First-principles data

Pt3PdCo4 (space group P4mm) (ferromagnetic order) was studied in HSE06, where its net magnetization equals 1.22 μB per atom.
CoNi7 (space group P-6m2) was studied in PBEsol, where its net magnetization equals 0.76 μB per atom.
Within TASK, infinite-layer GdNiO2 (under 4 GPa pressure) is found to have a net magnetization of 1.98 μB per atom.
HfTiVS6 (space group P312) was studied in sX-LDA, where its net magnetization equals 0.22 μB per atom.
Within AM05, MgTi3Fe4 (space group R-3m) is found to have a net magnetization of 0.21 μB per atom.
Within r2SCAN, L12 Fe3Pt (space group Pm-3m) (+1.5% uniaxial deformation along [110]) is found to have a net magnetization of 2.32 μB per atom. As measured, unstrained Fe0.75Pt0.25 (Pm-3m) has a saturation moment per atom of 2.15 μB.
UAs2 (space group Pnma) was studied in AM05, where its net magnetization equals 0.64 μB per atom.
USSe (space group Pnma) was studied in PBEsol+SOC, where its net magnetization equals 0.52 μB per atom. In the lab, it shows a saturation moment per atom of 0.333 μB (PbCl2 type).
Mn2PdNiSb2 (space group R3m) (+1% biaxial strain in the (0001) plane) was studied in PBEsol, where its net magnetization equals 1.33 μB per atom.
CoNi4Cu3 (space group P2/m) ((001) in-plane biaxial strain of -1%) was studied in HSE06, where its net magnetization equals 0.69 μB per atom.
Within AM05+U, RbFeO6I (space group P312) (under 10 GPa pressure) is found to have a net magnetization of 0.44 μB per atom.
Within r2SCAN, FeZnGe2O6 (space group R3) is found to have a net magnetization of 0.40 μB per atom.